C4H11ClSi (Pna21): theory against experiment

Volume. Calculations give 10.13 Å³/atom with r2SCAN+rVV10. Measurements give 10.95 Å³/atom (160 K, diffraction).